DFT results

PBEsol run on monoclinic barium bismuthate (C2/m), +0.5% biaxial strain in the (001) plane finished: cell volume per atom = 16.5 Å³/atom [measured: unstrained BaBiO3 (C2/m): volume = 16.35 Å³/atom (diffraction)]
PBE run on LiCu3Ru2S6 (C2/m) finished: cell volume per atom = 19.3 Å³/atom
PBEsol run on hexagonal Pd2Ge (P-62m), +3% biaxial strain in the (10-10) plane finished: cell volume per atom = 15.1 Å³/atom
MACE-MPA-0+D3(BJ) (machine-learned potential) run on MgSnO₂ (P4mm), at 6 GPa finished: cell volume per atom = 15.3 Å³/atom
r²SCAN run on SnSi11 (C222), +1.6% biaxial strain in the (001) plane finished: cell volume per atom = 16.6 Å³/atom
PBEsol run on Ga3AlO6 (Cm), at 9 GPa finished: cell volume per atom = 9.8 Å³/atom
PBE+U run on Ni₄SnO₈ (R3̄m) finished: cell volume per atom = 11.3 Å³/atom
rigid-ion Morse (force field) run on MgZn3O4 (Pm) finished: cell volume per atom = 11.7 Å³/atom
revTPSS run on TaNbC2 (P4/mmm) finished: cell volume per atom = 11.1 Å³/atom
PBEsol run on O'3-NaNiO2 (C2/m), -3.6% biaxial strain in the (001) plane finished: cell volume per atom = 9.3 Å³/atom [measured: unstrained NaNiO2 (C2/m): volume = 9.98 Å³/atom (diffraction)]
PET-MAD-S 1.6 (machine-learned potential) run on SnGe₂WO₈ (Cmm2) finished: cell volume per atom = 10.6 Å³/atom
vdW-DF-C09 run on ordered Mg₀.₅Zn₀.₅S₀.₅Se₀.₅ (P3m1) finished: cell volume per atom = 22.6 Å³/atom
PBE run on Zr₃NbN₄ (P4/mmm) finished: cell volume per atom = 11.8 Å³/atom
r²SCAN run on LaPbAlTiO6 (I-4m2) finished: cell volume per atom = 11.5 Å³/atom
r²SCAN run on CoPd (P63/mmc) finished: cell volume per atom = 13.1 Å³/atom
SevenNet-0 (machine-learned potential) run on A15 trichromium silicide finished: cell volume per atom = 11.5 Å³/atom [measured: volume = 11.81 Å³/atom (diffraction)]
SevenNet-0 (machine-learned potential) run on Ba2ZrTiO6 (P4mm) finished: cell volume per atom = 14.5 Å³/atom
PET-OMat-S (machine-learned potential) run on NbTiSi₄ (Amm2) finished: cell volume per atom = 14.7 Å³/atom
PBEsol run on W₃Ni₂Al₄ (C222), at 7.5 GPa finished: cell volume per atom = 13.6 Å³/atom
PET-OMat-S (machine-learned potential) run on Ca2TiTaO6 (P4/mmm), at 12 GPa finished: cell volume per atom = 11.8 Å³/atom
PBEsol run on zinc-blende BeS (F-43m), +1.5% uniaxial strain along [001] finished: cell volume per atom = 14.3 Å³/atom
GFN1-xTB (tight binding) run on ordered InP₀.₂₅As₀.₅Sb₀.₂₅ (Amm2) finished: cell volume per atom = 28.8 Å³/atom
EAM (force field) run on W5Mo3 (P2) finished: cell volume per atom = 15.8 Å³/atom
PBEsol run on ordered Ga₀.₁₂₅Al₀.₈₇₅As (P4̄m2), +3% biaxial strain in the (001) plane finished: cell volume per atom = 23.5 Å³/atom
SCAN run on GaPb₃ (P6₃/mmc), +3% biaxial strain in the (0001) plane finished: cell volume per atom = 29.0 Å³/atom
LDA run on LaSc₂S₄I (P4/mmm) finished: cell volume per atom = 29.0 Å³/atom
rev-vdW-DF2 run on Pt5SSe6Te3 (P3m1), +1% biaxial strain in the (0001) plane finished: cell volume per atom = 21.6 Å³/atom
rigid-ion Morse (force field) run on barium titanate (Amm2), +2% biaxial strain in the (001) plane (remark: doubtful) finished: cell volume per atom = 13.2 Å³/atom [measured: unstrained BaTiO3 (Amm2): volume = 12.85 Å³/atom (diffraction)]
PBEsol run on BaMn2As2 (I4/mmm) finished: cell volume per atom = 20.9 Å³/atom
r²SCAN run on TaVN₂ (P3m1), -1% uniaxial strain along [0001] finished: cell volume per atom = 11.3 Å³/atom
PET-OMat-S (machine-learned potential) run on 2H-silver gallium oxide finished: cell volume per atom = 12.5 Å³/atom [measured: AgGaO2 (Pna21): volume = 13.59 Å³/atom (293 K, diffraction)]
PET-MAD-S 1.6 (machine-learned potential) run on scheelite-type strontium molybdate, +2% uniaxial strain along [001] finished: cell volume per atom = 14.7 Å³/atom [measured: unstrained SrMoO4 (I41/a): volume = 14.59 Å³/atom (diffraction)]